DFT results

orthorhombic Ca1 Hf2 O6 Pb1 (space group Imm2) by r2SCAN+rVV10 -> calculated smallest valence-to-conduction band gap at the same k-point 3.946 eV
BaCaGa4O8 (space group Imm2), at 20 GPa by HISS -> calculated smallest valence-to-conduction band gap at the same k-point 6.288 eV
monoclinic Cu2 S1 Se3 Si1 Zn1 (space group Cm), +1.6% isotropic strain within the (001) plane by DFT (r2SCAN) -> calculated smallest valence-to-conduction band gap at the same k-point 0.893 eV
tetragonal Al2 Ga1 P3 (space group I-4m2), +2.4% [001] uniaxial strain by SOGGA -> calculated smallest valence-to-conduction band gap at the same k-point 1.753 eV
tetragonal Cd4 Mg1 S4 Te1 (space group I-4m2) by HISS -> calculated smallest valence-to-conduction band gap at the same k-point 1.969 eV
Li2RaGeSe4 (space group I-42m), +0.8% biaxial strain in the (001) plane by r2SCAN+D3(BJ)-ATM -> calculated smallest valence-to-conduction band gap at the same k-point 1.854 eV
TeS2 (space group C2) by DFT (LDA) -> calculated smallest valence-to-conduction band gap at the same k-point 1.368 eV
monoclinic Br2 Cl4 Cs2 Hf1 (space group C2/m), ε_biax = +3% in the (100) plane, all other strains zero by vdW-DF3-opt1 -> calculated smallest valence-to-conduction band gap at the same k-point 3.644 eV
tetragonal Hg1 Mg1 Te2 (space group P-4m2), +0.5% isotropic strain within the (001) plane by B3LYP+SOC -> calculated smallest valence-to-conduction band gap at the same k-point 1.215 eV, elastic strain energy 0.236 meV per atom, ⟨σ_∥⟩ (tension positive) 0.207 GPa
monoclinic Li2 Mg1 Se4 Sn1 (space group P2/m) by HISS -> calculated smallest valence-to-conduction band gap at the same k-point 1.333 eV; vs lab value: Li2 Mg1 Se4 Sn1 (orthorhombic diamond-like, Pmn21): band gap 2.62 eV (powder, 300 K, UV-vis-NIR diffuse reflectance)
rhombohedral As1 Be1 Cs2 P1 Rb2 (space group R3m), +1.5% isotropic strain within the (0001) plane by DFT (PBEsol) -> calculated smallest valence-to-conduction band gap at the same k-point 1.004 eV
tetragonal Hg1 Mg1 Se4 Zn2 (space group I-42m) by AK13 -> calculated smallest valence-to-conduction band gap at the same k-point 2.237 eV
hexagonal In1 K1 O2 (space group P6_3/mmc), -1% isotropic strain within the (11-20) plane by r2SCAN+D4 -> calculated smallest valence-to-conduction band gap at the same k-point 3.022 eV
TiP2O6F2 (space group P-3m1), +0.75% biaxial strain in the (0001) plane by HSE06+D3 -> calculated smallest valence-to-conduction band gap at the same k-point 4.065 eV, elastic strain energy 0.980 meV per atom, ⟨σ_∥⟩ (tension positive) 1.931 GPa
orthorhombic As1 Ga3 P2 (space group C222), same cell size and shape as In3P2As by hybrid DFT (HSE06) -> calculated smallest valence-to-conduction band gap at the same k-point 0.298 eV
double perovskite Ba2ScSbO6 by B3PW91 -> calculated smallest valence-to-conduction band gap at the same k-point 5.533 eV; vs lab value: band gap 4.2 eV (powder, diffuse reflectance)
tetragonal Na3 Se4 Ta1 (space group I-42m) by hybrid DFT (HSE06) -> calculated smallest valence-to-conduction band gap at the same k-point 3.403 eV
tetragonal Pb1 Sr4 Te5 (space group I4/mmm) by hybrid DFT (HSE06) -> calculated smallest valence-to-conduction band gap at the same k-point 1.878 eV
monoclinic In1 N4 Sc2 Y1 (space group Cm) by mBEEF -> calculated smallest valence-to-conduction band gap at the same k-point 1.900 eV
SrCd2TeO6 (space group R-3) by hybrid DFT (HSE06) -> calculated smallest valence-to-conduction band gap at the same k-point 3.349 eV, VRH shear modulus G 61.36 GPa, modulus of elasticity (Hill average) 157.4 GPa, c11 222.5 GPa, c12 91.45 GPa, c13 68.37 GPa
trigonal O6 P1 Sb1 Sr1 (space group P312), same cell size and shape as SrSbAsO6 by LAK -> calculated smallest valence-to-conduction band gap at the same k-point 3.721 eV
CsInTe2 (space group C2) by B3PW91 -> calculated smallest valence-to-conduction band gap at the same k-point 2.860 eV
tetragonal As1 Br2 Cl1 Sr3 (space group P4/mmm) by HSEsol -> calculated smallest valence-to-conduction band gap at the same k-point 2.150 eV, orientationally averaged effective hole mass (harmonic average) 0.379 m₀, VRH shear modulus G 21.76 GPa, modulus of elasticity (Hill average) 53.89 GPa, c11 85.48 GPa, c12 10.16 GPa
tetragonal Al1 Ga2 In1 Sb4 (space group I-4) by GW (G0W0 from PBEsol) -> calculated smallest valence-to-conduction band gap at the same k-point 0.844 eV
trigonal B4 P3 Sb1 (space group P3m1) by GFN1-xTB (tight binding) -> calculated smallest valence-to-conduction band gap at the same k-point 1.547 eV
tetragonal Cd1 Mg1 Te2 (space group P-4m2) by hybrid DFT (HSE06) -> calculated smallest valence-to-conduction band gap at the same k-point 2.302 eV
tetragonal Cu2 O2 Sr1 (space group I4_1/amd), uniaxial [001] strain of +2%, laterally clamped by DFT (PBEsol) -> calculated smallest valence-to-conduction band gap at the same k-point 1.747 eV; vs lab value: unstrained Cu2 O2 Sr1 (I41/amd): band gap 3.3 eV
tetragonal S1 Sr3 Te2 (space group I4/mmm) by DFT (r2SCAN) -> calculated smallest valence-to-conduction band gap at the same k-point 2.304 eV
cubic F6 K2 Pb1 Zn1 (space group Fm-3m) by DFT (PBEsol) -> calculated smallest valence-to-conduction band gap at the same k-point 4.497 eV
Ca2GeO4 (space group Fddd) by hybrid DFT (HSE06) -> calculated smallest valence-to-conduction band gap at the same k-point 5.472 eV
rhombohedral Cd1 O6 Si1 Y2 (space group R-3), same cell size and shape as CdLa2SiO6 by AM05 -> calculated smallest valence-to-conduction band gap at the same k-point 3.478 eV
AlB2N3 (space group P3m1), at 10 GPa by hybrid DFT (HSE06) -> calculated smallest valence-to-conduction band gap at the same k-point 5.698 eV